| Compound | Symmetry | Case | measured | Method | Remark | Result |
|---|---|---|---|---|---|---|
| tetragonal PbTiO₃ | - | +2.4% biaxial strain in the (001) plane | unstrained PbTiO3 (tetragonal, P4mm): highest zone-centre phonon 794 cm⁻¹ (single crystal, A1(LO3) mode, Raman) | DFT-PBEsol | doubtful; without LO-TO splitting | top zone-centre optical mode 603 cm^-1 |
| L12 Pt₃Fe | - | - | ordered moment 3.3 μB (Cu3Au type, for Fe, 0 K, saturation moment) | DFT-r2SCAN | not the ground state | D(E) averaged from about 0.2 eV below to about 0.2 eV above EF 0.741 states/eV per atom; mean Fermi speed 4.267 10⁵ m/s; spin polarization ratio near the Fermi energy -23.96 %; maximum site-projected spin moment 3.512 μ_B |
| In7AlAs3Sb5 | P3m1 | - | - | PET-OMat-S (machine-learned potential) | - | elastic stiffness coefficient c44 17.14 GPa |
| TaSe₂ | - | sheet | - | PET-OMat-S (machine-learned potential) | - | lowest optical-branch frequency at the BZ center (negative for an imaginary mode) 135.2 cm^-1 |
| Mn | Im3̄m, #229 | at 3 GPa | Mn (I-43m) at ambient pressure: density 7.4 g/cm³ (293 K) | DFT-PBEsol | - | unit cell dimension a 2.747 Å; density 8.799 g/cm³; avg. NN distance rNN 2.379 Å; shortest Mn–neighbor distance in the first coordination shell 2.379 Å; first-shell Mn bond distance (max.) 2.379 Å; dilatation ΔV/V -1.078 % |
| HgCdSTe | R3m, #160 | +0.75% biaxial strain in the (10-10) plane | - | Stillinger-Weber (force field) | - | volume per atom 29.2 Å³/atom |
| K2NiF4-type Sr₂ZrO₄ | - | at 8 GPa | - | rigid-ion Morse (force field) | - | volume per atom 15.0 Å³/atom |
| LaOBiS2 | P4/nmm | - | - | DFT (LDA) | - | volume per atom 21.7 Å³/atom |
| MgSiAs₂ | R3̄m, #166 | - | - | WC | - | D(E) averaged from about 0.2 eV below to about 0.2 eV above EF 0.402 states/eV per atom; mean Fermi speed 6.558 10⁵ m/s |
| MgZn₁₃ | Fm3̄c, #226 | - | - | DFT-PBEsol | - | D(E) averaged from about 0.4 eV below to about 0.4 eV above EF 0.163 states/eV per atom |
| CsCl-type FeAl | - | - | Young's modulus 261 GPa (B2), ordered moment 0 μB (for Fe) | DFT-PBE | - | D(E) averaged from about 0.2 eV below to about 0.2 eV above EF 1.110 states/eV per atom; mean Fermi speed 3.049 10⁵ m/s; spin polarization ratio near the Fermi energy -75.48 %; polycrystalline shear modulus in the Voigt-Reuss-Hill approximation 98.06 GPa; aggregate Young's modulus Y (VRH) 248.2 GPa; maximum site-projected spin moment 0.735 μ_B |
| K₂SbNbO₆ | Pm, #6 | +1.5% shear strain between [100] and [010] | - | vdW-DF2 | - | computed min. direct gap 1.470 eV |
| TiRuO₄ | Pmn2₁, #31 | -2.25% uniaxial strain along [001] | - | DFT-PBE | - | maximum site-projected spin moment 0.123 μ_B |
| Ta₂NbC₃ | P6̄m2, #187 | -3% uniaxial strain along [0001], other dimensions held | - | DFT-r2SCAN | doubtful: the k-mesh, or the interpolation on it, may be too coarse | avg. NN distance rNN 2.133 Å; shortest C–neighbor distance in the first coordination shell 2.129 Å; first-shell C bond distance (max.) 2.143 Å |
| Zn₇S₄Se₃ | R3m, #160 | R3m order with 29% unlike pairs | - | PET-MAD-S 1.6 (machine-learned potential) | - | polycrystalline shear modulus in the Voigt-Reuss-Hill approximation 32.35 GPa; aggregate Young's modulus Y (VRH) 83.83 GPa; elastic stiffness coefficient c11 119.2 GPa; elastic stiffness coefficient c12 46.34 GPa; elastic stiffness coefficient c13 39.14 GPa; elastic stiffness coefficient c33 128.0 GPa |
| BaPbSn₂O₆ | I4̄2m, #121 | - | - | DFT-PBE | - | volume per atom 14.4 Å³/atom |
| Pd₆GeSi₂ | P6̄2m, #189 | +2% biaxial strain in the (0001) plane | - | DFT-PBEsol | - | D(E) averaged from about 0.2 eV below to about 0.2 eV above EF 0.207 states/eV per atom; average in-plane normal stress (+ tensile, − compressive) 1.729 GPa |
| TlCu₂TaS₄ | Ama2, #40 | -2.4% biaxial strain in the (001) plane | unstrained TlCu2TaS4 (Ama2): volume 23.07 Å³/atom (diffraction) | CHGNet 0.3.0 (machine-learned potential) | - | volume per atom 23.8 Å³/atom |
| Sc2MgCdAl2O8 | Pm | - | - | MACE-MPA-0 (machine-learned potential) | - | lowest optical-branch frequency at the BZ center (negative for an imaginary mode) 80.92 cm^-1 |
| hexagonal-diamond Ge | P63/mmc | +3% shear strain between [1-100] and [0001] | - | DFT-PBE | - | energy relative to the unstrained structure 2.367 meV atom⁻¹; shear component of the stress tensor 1.070 GPa |
| MoWS₄ | - | sheet, +1.5% biaxial strain in its plane | - | DFT-PBEsol | - | lowest optical-branch frequency at the BZ center (negative for an imaginary mode) 139.7 cm^-1 |
| MnGeO₃ | R3, #146 | on the lattice of MnSnO3 | - | DFT-PBE | - | computed bandgap energy 0.00 eV |
| α-Fe | - | +4.5% biaxial strain in the (111) plane | unstrained Fe (Im-3m): ordered moment 2.18 μB (for Fe, spin moment, 3d plus 4s, neutron diffraction) | DFT (LDA) | - | D(E) averaged from about 0.2 eV below to about 0.2 eV above EF 0.873 states/eV per atom; mean Fermi speed 4.157 10⁵ m/s; spin polarization ratio near the Fermi energy 20.97 %; maximum site-projected spin moment 2.317 μ_B; energy relative to the unstrained structure 54.84 meV atom⁻¹; average in-plane normal stress (+ tensile, − compressive) 17.54 GPa |
| rhombohedral BiFeO₃ | R3c, #161 | +1.2% biaxial strain in the (0001) plane | unstrained BiFeO3 (R3c): volume 12.48 Å³/atom (diffraction) | DFT-PBEsol | - | volume per atom 12.3 Å³/atom |